Simulation summary

| Compound | Symmetry | Case | Theory | Remark | Result | expt. |
|---|---|---|---|---|---|---|
| hexagonal Ga1 Mn3 | P63/mmc, no. 194 | at 6 GPa | PBEsol | not the ground state | change in volume -2.690 % | - |
| trigonal La2 Lu1 O9 Y3 | P3m1, no. 156 | -3.6% uniaxial strain along [0001] | PBEsol | - | volume 13.8 Å³ per atom | - |
| orthorhombic Co1 Fe1 Ni5 Pt1 | Pmm2, no. 25 | - | PET-OMat-S (machine-learned potential) | - | volume 11.6 Å³ per atom | - |
| monoclinic Cl6 Ge1 K1 V1 | C2, no. 5 | spins up-down-up-down | PBEsol | doubtful: the gap is so narrow that the bands may be crossed or inverted | calculated band gap 0.04 eV | - |
| tetragonal Au1 Os1 Sc2 | P4/mmm, no. 123 | - | PET-OMat-S (machine-learned potential) | - | elastic constant C44 59.42 GPa; Poisson's ratio (Hill average) 0.305; longitudinal speed of sound in a polycrystal 4.206 km/s; transverse speed of sound in a polycrystal 2.229 km/s; elastic Debye temperature 281.8 K | - |
| BaSrAu2O8 | P1 | - | MN15 | - | calculated smallest direct gap 3.991 eV | - |
| TeAsI | C2 | - | MS1 | - | hole mass (harmonic mean over directions) 0.622 m_e | - |
| rhombohedral As7 In8 N1 | R3, no. 146 | +3% shear strain between [1-100] and [0001] | PBEsol | - | energy relative to the unstrained cell 1.693 meV/atom; shear stress 0.752 GPa | - |
| SnSiO4 | F-43m | - | rigid-ion Morse (force field) | - | shear modulus (Hill average) 23.36 GPa; Young's modulus (Hill average) 64.89 GPa; elastic constant C11 113.3 GPa; elastic constant C12 89.58 GPa; elastic constant C44 36.68 GPa; Poisson's ratio (Hill average) 0.389 | - |
| ScPt6Ga | P4/mmm | - | PBEsol | - | energy of formation -0.77 eV per atom | - |
| rhombohedral sodium chloride | R3m, no. 160 | -1.5% biaxial strain in the (11-20) plane | r2SCAN | - | strain normal to the (11-20) plane 2.297 % | - |
| cubic Co4 Cu1 Se8 | F-43m, no. 216 | - | PET-OMat-S (machine-learned potential) | - | bulk modulus 56 GPa | - |
| hexagonal Cu1 Ge1 Zn2 | P63/mmc, no. 194 | - | rMS-RPBEl | - | density of states within about 0.2 eV of the Fermi level 0.330 states/eV per atom | - |
| monoclinic C4H9N5 | C2/c, no. 15 | -0.5% biaxial strain in the (001) plane | optB88-vdW | - | volume 8.4 Å³ per atom | unstrained C4H9N5 (C2/c): volume = 8.69 Å³/atom (150 K, diffraction) |
| trigonal Co1 Fe1 Si1 | P3m1, no. 156 | +1% biaxial strain in the (11-20) plane | PET-OMat-S (machine-learned potential) | - | energy relative to the unstrained cell 2.321 meV/atom; mean in-plane stress, positive in tension 3.336 GPa | - |
| trigonal Al2 O6 W1 | P-31m, no. 162 | - | PET-OMat-S+D3(BJ) (machine-learned potential) | without LO-TO splitting | top optical phonon 848 cm⁻¹ | - |
| orthorhombic Cl5 Hg2 K1 | Immm, no. 71 | - | PET-MAD-S 1.6 (machine-learned potential) | without LO-TO splitting | top optical phonon 254 cm⁻¹ | - |
| Cu8Ga | I4/mmm | - | SevenNet-0 (machine-learned potential) | - | energy of formation -0.04 eV per atom | - |
| monoclinic Ba3 Bi4 Sc2 | C2/m, no. 12 | +0.75% biaxial strain in the (100) plane | WC | - | hole mass (harmonic mean over directions) 0.503 m_e | - |
| trigonal O6 Ra1 Sb2 | P-31m, no. 162 | -1.5% biaxial strain in the (0001) plane | HSE06 | - | volume 16.1 Å³ per atom | - |
| AuCu2Sn4 | C2/m | - | r2SCAN | - | density of states within about 0.2 eV of the Fermi level 0.363 states/eV per atom | - |
| triclinic S1 Sc1 Se1 | P-1, no. 2 | - | mTASK | - | calculated smallest direct gap 1.776 eV | - |
| rhombohedral ordered Mg0.8Zn0.2S | R-3m, no. 166 | - | r²SCAN+D4 | - | mean electron mass 0.38 electron masses | - |
| rhombohedral Ge3 H3 In1 O6 | R3m, no. 160 | - | MACE-MPA-0 (machine-learned potential) | doubtful: it relaxed to a cell whose proportions differ from the given one's by over 8% | energy of formation -1.12 eV per atom | - |